When Sr2ZnWO6 (P21/c) (+1.5% biaxial strain in the (001) plane) is calculated with WC, the V/N is 12.7 Å3/atom. Measurements on unstrained Sr2ZnWO6 (P21/c) find a volume of 12.52 Å³/atom (diffraction).
When Cd2Hg2S3Te (P3m1) is calculated with DFT (LDA), the V/N is 26.3 Å3/atom.
We ran optB88-vdW on GeSc2Se2Te2 (Imm2) and found that its V/N is 27.1 Å3/atom.
When TaNbMo2S8 (Imm2) (+2% biaxial strain in the (010) plane) is calculated with GFN1-xTB (tight binding), the V/N is 17.8 Å3/atom.
We ran PET-OMat-S+D3(BJ) (machine-learned potential) on α-Zn3P2 (P42/nmc) (+1% biaxial strain in the (001) plane) and found that its V/N is 18.1 Å3/atom. In the lab, unstrained Zn3P2 (P42/nmc) shows a volume of 18.59 Å³/atom (diffraction).
We ran DFT-PBEsol on Zr3Al3C5 (P63/mmc) (+1% uniaxial strain along [0001]) and found that its V/N is 12.1 Å3/atom.
When Cr2VAs2I2 (C2/m) is calculated with SevenNet-0 (machine-learned potential), the V/N is 23.2 Å3/atom.
We ran DFT-r2SCAN on In5GaN6 (R3) and found that its V/N is 14.9 Å3/atom.
We ran DFT-PBEsol on VMoO5 (vanadyl molybdate) (P4/n) (remark: doubtful) and found that its V/N is 13.6 Å3/atom. When it is measured, the volume is 13.30 Å³/atom (diffraction).
We ran r2SCAN+D3(BJ) on Al2SeS (P-6m2) and found that its V/N is 23.3 Å3/atom.
When SnSi5 (Cmc21) is calculated with rSCAN, the V/N is 23.7 Å3/atom.
We ran DFT-PBEsol on Ba2SrO3 (P-3m1) (at 3 GPa) and found that its V/N is 18.9 Å3/atom.
We ran rVV10 on Hf3Si4C3Ge4 (R3m) and found that its V/N is 17.4 Å3/atom.
We ran DFT-PBEsol on Na2Ge2Se5 (Cmcm) and found that its V/N is 27.2 Å3/atom. Experimentally, it has a volume of 27.66 Å³/atom (diffraction).
We ran PBE+U on MnPtO3 (R-3) and found that its V/N is 11.9 Å3/atom.
We ran PET-OMat-S (machine-learned potential) on Pb2STe (R-3m) and found that its V/N is 31.0 Å3/atom.
When PbAl2ZrO6 (P4/mmm) (at 12 GPa) is calculated with DFT-PBEsol, the V/N is 9.7 Å3/atom.
We ran DFT-PBEsol on ScAlO3 (scandium aluminate) (R-3c) and found that its V/N is 9.4 Å3/atom. When ScAlO3 (Pnma) is measured, the volume is 9.30 Å³/atom (293 K, diffraction).
When FeCo9 (P-6m2) (+1.5% uniaxial strain along [1-100]) is calculated with DFT-PBE, the V/N is 11.0 Å3/atom.
We ran DFT (LDA) on Mn5Co3N2 (Pmm2) (remark: doubtful) and found that its V/N is 9.7 Å3/atom.
When Mg2PBr (P3m1) is calculated with SevenNet-l3i5 (machine-learned potential), the V/N is 23.1 Å3/atom.
We ran PET-OMAD-S (machine-learned potential) on Si3GeSn2 (Imm2) (+0.8% uniaxial strain along [001]) and found that its V/N is 24.8 Å3/atom.
We ran DFT-PBE on RuNiAl2 (P4/mmm) and found that its V/N is 12.9 Å3/atom.
When LiNbO3-type InFeO3 (+2% biaxial strain in the (11-20) plane) is calculated with DFT-r2SCAN (remark: not the ground state), the V/N is 11.7 Å3/atom. As measured, unstrained InFeO3 (P63/mmc) has a volume of 11.67 Å³/atom (296 K, diffraction).